formula & symmetry & case & method & remark & result & experimental value \\
\hline
orthorhombic Bi2Ge2S5 & Pnma & - & r2SCAN+rVV10 & - & D_calc 5.81 g/cm3; formation energy with respect to competing phases 54 meV atom⁻¹; cohesive energy (E_coh) 3.51 eV per atom & - \\
cubic MgTiNi2 (111) & Fm-3m & treated as non-magnetic & r²SCAN & - & surface energy per unit area 1.80 J m⁻² & - \\
monoclinic Cr2Cu5Ga3 & P21/m & - & r²SCAN & - & D_calc 8.10 g/cm3; formation energy with respect to competing phases 16 meV atom⁻¹; cohesive energy (E_coh) 3.59 eV per atom; N(EF) 0.34 per eV per atom & - \\
Y2Ru2O7 pyrochlore & - & - & r²SCAN & the magnetic order is undecided & maximum on-site magnetic moment 1.18 Bohr magnetons; saturation magnetization 0.00 T & ordered moment 1.36 μB (for Ru, roughly, by neutron scattering) \\
orthorhombic FeP3N6 & Fdd2 & - & r2SCAN+rVV10 & - & heat of formation -0.44 eV per atom & - \\
monoclinic Cu3HfO5 & C2 & - & r²SCAN & - & D_calc 7.53 g/cm3; formation energy with respect to competing phases 78 meV atom⁻¹; cohesive energy (E_coh) 5.29 eV per atom & - \\
In2GeSe2 & R3m & - & r2SCAN+rVV10 & - & theoretical Eg 0.67 eV & - \\
tetragonal MoCr2Mn2 & I4/mmm & - & r2SCAN+rVV10 & - & volume per atom 13.6 Å³/atom & - \\